Calculated properties

DFT (PBEsol) run on hafnium tantalum niobium germanide (HfTaNb2Ge2) [I4mm] finished: volume = 17.3 Å³/atom
r2SCAN-L run on Sc2BiAs [R-3m] finished: volume = 23.6 Å³/atom
r2SCAN meta-GGA run on Mg-Pt-Cu-In compound MgPtCuIn [F-43m] finished: volume = 16.2 Å³/atom
HSE06 hybrid DFT run on BaAg2GeSSe3 [P1], uniaxial strain ε = -1% along [100] finished: volume = 26.4 Å³/atom
DFT (PBEsol) run on ordered Ru3ZnSi1.5Ge0.5 [I4mm] finished: volume = 12.8 Å³/atom
optPBE-vdW run on ordered PbSnS1.5Se0.5 [R-3m] finished: volume = 27.2 Å³/atom
DFT (PBEsol) run on ilmenite-type magnesium metagermanate, -3% biaxial strain parallel to (10-10) finished: volume = 9.4 Å³/atom; vs measured: unstrained MgGeO3 (R-3): volume = 9.67 Å³/atom (diffraction)
r2SCAN meta-GGA run on Lu2AgP2O [C2/m] finished: volume = 17.7 Å³/atom
r2SCAN meta-GGA run on AcHgO6I [P312], +2% biaxial strain parallel to (10-10) finished: volume = 16.0 Å³/atom
HSE06 hybrid DFT run on ZrMoN [P4/nmm] finished: volume = 13.3 Å³/atom
DFT-LDA run on V4GaGe [P4/mmm] finished: volume = 13.1 Å³/atom
r2SCAN meta-GGA run on Ru-Ni-Cu-Al compound RuNiCuAl3 [P4mm] finished: volume = 12.7 Å³/atom
DFT-LDA run on bcc vanadium, initialized in the R-3m phase finished: volume = 12.5 Å³/atom; vs measured: volume = 13.73 Å³/atom (diffraction)
PET-OMAD-S (machine-learned potential) run on Pd-Au-Zn compound PdAuZn [I4mm], +0.75% biaxial strain parallel to (001) finished: volume = 14.8 Å³/atom
HSE06 hybrid DFT run on Ti-Ir-Rh-In compound TiIrRhIn [I-4m2], +0.5% biaxial strain parallel to (001) finished: volume = 15.5 Å³/atom
r2SCAN meta-GGA run on LaYCu2S4 [P-3m1], +0.75% biaxial strain in the (11-20) plane finished: volume = 27.7 Å³/atom
SevenNet-l3i5 (machine-learned potential) run on A15 iron finished: volume = 11.5 Å³/atom; vs measured: Fe (Im-3m): volume = 11.76 Å³/atom (298 K, diffraction)
HISS run on ordered Cd0.5Hg0.5S [I-42d] finished: volume = 25.2 Å³/atom
DFT (PBEsol) run on Ni-Cd compound NiCd [Pnma] finished: volume = 14.5 Å³/atom; vs measured: NiCd (Fd-3m): volume = 15.41 Å³/atom (293 K, diffraction)
DFT (PBEsol) run on indium vanadate [Cmcm], uniaxial strain ε = +1.6% along [100] finished: volume = 13.6 Å³/atom; vs measured: unstrained InVO4 (Cmcm): volume = 13.53 Å³/atom (diffraction)
r2SCAN meta-GGA run on yttrium lutetium vanadium selenide (YLuV2Se8) [I-4] finished: volume = 24.8 Å³/atom
PET-MAD-S 1.6 (machine-learned potential) run on ordered Mg0.5Zn0.5Sc [Cmmm] finished: volume = 20.8 Å³/atom
DFT (PBEsol) run on La-Ir-Ni compound LaIrNi [P-6m2] finished: volume = 19.8 Å³/atom
DFT (PBEsol) run on La2Rh2Ag [P2/m], +2.4% biaxial strain in the (001) plane (remark: doubtful: it relaxed to a cell whose proportions differ from the given one's by over 8%) finished: volume = 23.4 Å³/atom
DFT-LDA run on CdHg5Te6 [P3m1], +1.6% uniaxial strain along [0001] finished: volume = 34.1 Å³/atom
MS-PBEl run on ordered Ga0.75Al0.25Sb0.25As0.75 [Pm] finished: volume = 24.6 Å³/atom
PET-MAD-S 1.6 (machine-learned potential) run on Hf-Ti-In compound Hf3Ti2In [Cmmm], external pressure of 3 GPa finished: volume = 19.7 Å³/atom
r2SCAN meta-GGA run on magnesium hafnium arsenide (MgHfAs2) [C2/m] finished: volume = 20.5 Å³/atom
r2SCAN meta-GGA run on CrAu2 [Fmmm] finished: volume = 16.7 Å³/atom
DFT-LDA run on Hf-Ta-Zn compound HfTaZn [Ima2] finished: volume = 16.9 Å³/atom
DFT (PBEsol) run on KAuSe2O8 [P-1] finished: volume = 18.5 Å³/atom
HSE06 hybrid DFT run on magnesium lanthanum mercury phosphide (Mg2LaHgP3) [P63/mmc] finished: volume = 23.9 Å³/atom